DFT results

When Ca$_{2}$MgS$_{3}$ (space group #71) is calculated with MACE-MPA-0 (machine-learned potential), the shear modulus (Hill average) is 40.04 GPa, the Young's modulus (Hill average) is 98.27 GPa, the Poisson's ratio (Hill average) is 0.227, the longitudinal speed of sound in a polycrystal is 6.634 km/s, the transverse speed of sound in a polycrystal is 3.942 km/s and the elastic Debye temperature is 467.0 K.

When RbVCl$_{3}$ (space group #194) (same cell size and shape as CsVCl$_{3}$) is calculated with r2SCAN, the net moment is 0.60 μB per atom.

When CaScLiS$_{3}$ (space group #12) is calculated with r2SCAN, the static permittivity is 17.1.

When CdO2Sr (space group P3_121) is calculated with PBEsol, the shear modulus (Hill average) is 11.38 GPa, the Young's modulus (Hill average) is 32.64 GPa, the elastic constant C11 is 108.8 GPa, the elastic constant C12 is 96.47 GPa and the elastic constant C13 is 60.01 GPa.

We ran HSE06+D3(BJ) on HfZrSe$_{2}$Te$_{2}$ (space group #8) and found that its calculated band gap is 0.00 eV.

When 2H delafossite silver aluminum oxide is calculated with PBEsol+D3(BJ), the energy relative to the R-3m structure is -0.01 meV/atom.

We ran r2SCAN on KSnAs (space group #156) and found that its mean electron mass is 0.11 electron masses.

We ran LAK on NbO-type tungsten mononitride (+1% isotropic strain within the (001) plane) and found that its volume is 12.0 Å³ per atom. Experiment gives unstrained WN (P-6m2) a volume of 10.23 Å³/atom (diffraction).

We ran HSE06 on LiMg$_{2}$AlTe$_{4}$ (space group #121) (under an applied pressure of 1.5 GPa) and found that its calculated band gap is 3.24 eV.

We ran HSE06 on Sn$_{2}$Si$_{3}$Ge$_{3}$ (space group #6) and found that its calculated band gap is 0.62 eV.

We ran GW (G0W0 from HSE06) on magnesium metagermanate (space group #155) (same cell size and shape as MgSiO$_{3}$) and found that its calculated smallest direct gap is 7.585 eV. In experiments on unstrained MgGeO3 (Pbca), the optical gap is 5.68 eV (polycrystal, 295 K, diffuse reflectance).

We ran HSE06 on Ge$_{2}$Si$_{7}$C (space group #160) and found that its density of states within about 0.2 eV of the Fermi level is 0.026 states/eV per atom.

We ran LDA on Pt$_{4}$Pd$_{6}$LiAg (space group #139) and found that its density of states within about 0.4 eV of the Fermi level is 1.294 states/eV per atom.

When BaAlAu$_{2}$Ga (space group #119) is calculated with HSE06, the volume is 23.4 Å³ per atom.

We ran r²SCAN+SOC on Ga$_{2}$Al$_{2}$N$_{3}$P (space group #156) and found that its energy of formation is -0.85 eV per atom.

We ran PET-OMAD-S (machine-learned potential) on Ca$_{2}$CuSi (space group #38) and found that its shear modulus (Hill average) is 23.58 GPa, its Young's modulus (Hill average) is 60.40 GPa, its Poisson's ratio (Hill average) is 0.281, its longitudinal speed of sound in a polycrystal is 5.047 km/s, its transverse speed of sound in a polycrystal is 2.785 km/s and its elastic Debye temperature is 322.7 K.

When Cs$_{2}$POF$_{5}$ (space group #107) is calculated with PBEsol (remark: doubtful: two programs disagree under PBEsol), the volume is 19.3 Å³ per atom.

We ran r2SCAN on Y$_{2}$Ir$_{2}$Cu (space group #71) and found that its density of states within about 0.2 eV of the Fermi level is 0.557 states/eV per atom, its Drude plasma energy (mean over directions) is 3.960 eV and its resistivity times mean free path, ρλ (mean over directions) is 15.95 10⁻¹⁶ Ω m².

When NbCoSi$_{2}$ (space group #129) is calculated with PBEsol, the lowest optical phonon at the zone centre (negative if imaginary) is 145.7 cm⁻¹.

When YBiO$_{4}$ (space group #13) is calculated with PET-OMat-S+D3(BJ) (machine-learned potential), the bulk modulus is 118 GPa.

We ran vdW-DF2 on YPtAs (space group P-6m2) (remark: without LO-TO splitting) and found that its top optical phonon is 182 cm⁻¹.

We ran PET-OMAD-S (machine-learned potential) on nickel monosulfide (space group #225) and found that its shear modulus (Hill average) is 43.68 GPa, its Young's modulus (Hill average) is 119.9 GPa, its energy relative to the R3m structure is 158.1 meV/atom, its Poisson's ratio (Hill average) is 0.373, its longitudinal speed of sound in a polycrystal is 5.990 km/s and its transverse speed of sound in a polycrystal is 2.698 km/s.

When Ge3Si (space group Pmma) (-1.5% biaxial strain in the (010) plane) is calculated with PBEsol, the energy relative to the unstrained cell is 5.674 meV/atom and the mean in-plane stress, positive in tension is -2.664 GPa.

When MnP-type nickel monosilicide (space group #62) ([001] axis strained uniaxially by -1%) is calculated with PBEsol, the density of states within about 0.2 eV of the Fermi level is 0.245 states/eV per atom, the energy relative to the unstrained cell is 0.514 meV/atom and the uniaxial stress, positive in tension is -1.463 GPa.